Simulation summary

Au3InGe4 (P-3m1) / PET-MAD-S 1.6 (machine-learned potential) / cell volume per atom: 21 Å³ per atom
Zr$_2$CoCu (Pm, monoclinic), -0.75% strain applied along the [001] axis / DFT (PBEsol) / cell volume per atom: 16 Å³ per atom
HgS (mercury(II) sulfide) (P3$_2$21, trigonal) / DFT (PBE) (remark: doubtful) / cell volume per atom: 28 Å³ per atom [observed: volume 23.55 Å³/atom (diffraction)]
MgH$_4$ZnO$_4$ (P2/m, monoclinic), biaxial ε$_∥$ = -1.2%, (100) plane / MACE-MPA-0+D3(BJ) (machine-learned potential) / cell volume per atom: 8 Å³ per atom
SrFeCdBi (I4/mmm, tetragonal) / MACE-MPA-0 (machine-learned potential) / cell volume per atom: 27 Å³ per atom
ZrSiSe (zirconium silicon selenide) (P4/nmm, tetragonal) / r2SCAN meta-GGA / cell volume per atom: 19 Å³ per atom [observed: volume 18.30 Å³/atom (diffraction)]
TiSi$_4$C$_5$ (I$\bar{4}$m2, tetragonal) / DFT (PBE) / cell volume per atom: 11 Å³ per atom
Pb$_3$Zn$_2$S$_4$Se (R3m, rhombohedral) / MACE-MPA-0 (machine-learned potential) / cell volume per atom: 26 Å³ per atom
TiMo (Pm$\bar{3}$m, cubic) / DFT-LDA / cell volume per atom: 15 Å³ per atom
AlB$_5$As$_6$ (Amm2, orthorhombic) / PBE+D3(BJ) / cell volume per atom: 19 Å³ per atom
antifluorite dilithium sulfide (Fm$\bar{3}$m, cubic) / PET-OMAD-S (machine-learned potential) / cell volume per atom: 15 Å³ per atom [observed: volume 15.62 Å³/atom (diffraction)]
SnCO$_4$ (Cc, monoclinic) / RPBE (remark: doubtful: it relaxed to a cell whose proportions differ from the given one's by over 8%) / cell volume per atom: 14 Å³ per atom
LiAgCo2O4 (C2/m) / RPBE / cell volume per atom: 10 Å³ per atom
Sn7Si (P-43m) / GFN1-xTB (tight binding) / cell volume per atom: 32 Å³ per atom
FeCo$_9$ (P$\bar{6}$m2, hexagonal), at p = 3 GPa / DFT (PBE) / cell volume per atom: 11 Å³ per atom
Zr2Pd5Zn5 (Cm), -0.8% biaxial strain in the (001) plane / PET-OMat-S (machine-learned potential) / cell volume per atom: 16 Å³ per atom
PtSSe (P6$_3$mc, hexagonal) / optB88-vdW / cell volume per atom: 20 Å³ per atom
Sn3N4 (I-43d) / DFT (PBE) / cell volume per atom: 15 Å³ per atom
Al$_3$GaO$_6$ (R32, rhombohedral) / MACE-MPA-0 (machine-learned potential) / cell volume per atom: 9 Å³ per atom
In$_3$AlP$_4$ (Cm, monoclinic), -2.4% strain applied along the [001] axis / DFT (PBE) / cell volume per atom: 25 Å³ per atom
SnGeSi$_6$ (P$\bar{4}$2m, tetragonal), at p = 1.5 GPa / DFT-LDA / cell volume per atom: 21 Å³ per atom
Ni$_2$GeSi (P2$_1$, monoclinic), biaxial ε$_∥$ = -0.5%, (001) plane / PET-MAD-S 1.6 (machine-learned potential) (remark: doubtful: it relaxed to a cell whose proportions differ from the given one's by over 8%) / cell volume per atom: 12 Å³ per atom
Li3TlTe3 (Pm-3m), +1% biaxial strain in the (111) plane / DFT (PBE) / cell volume per atom: 31 Å³ per atom
SnSSe (Cm, monoclinic), ordering with Cm symmetry, 50% of pairs unlike / SevenNet-l3i5+D3(BJ) (machine-learned potential) / cell volume per atom: 24 Å³ per atom
tetragonal tungstic oxide (P4/ncc, tetragonal), -1.5% strain applied along the [110] axis / DFT (PBEsol) / cell volume per atom: 13 Å³ per atom [observed: unstrained WO3 (P4/ncc): volume 13.74 Å³/atom (diffraction)]
Au$_3$PdSn$_4$ (P$\bar{3}$m1, trigonal) / revPBE / cell volume per atom: 24 Å³ per atom
h-boron nitride (P6$_3$/mmc, hexagonal), biaxial ε$_∥$ = -2.25%, (0001) plane / DFT-LDA / cell volume per atom: 8 Å³ per atom [observed: unstrained BN (P63/mmc): volume 9.04 Å³/atom (diffraction)]
MgHfO$_3$ (magnesium hafnate) (Cmce, orthorhombic) / MACE-MPA-0 (machine-learned potential) / cell volume per atom: 12 Å³ per atom
Ca$_2$ZrTiO$_6$ (P4/mmm, tetragonal) / DFT (PBE) / cell volume per atom: 13 Å³ per atom
rhombohedral Ru2PtAgAl4 (R-3m, rhombohedral) / DFT (PBE) / cell volume per atom: 14 Å³ per atom
TiMoCo$_2$ (Cmmm, orthorhombic) / PET-OMat-S (machine-learned potential) / cell volume per atom: 13 Å³ per atom
Si$_8$C$_3$Ge$_5$ (Pm, monoclinic) / r2SCAN meta-GGA / cell volume per atom: 17 Å³ per atom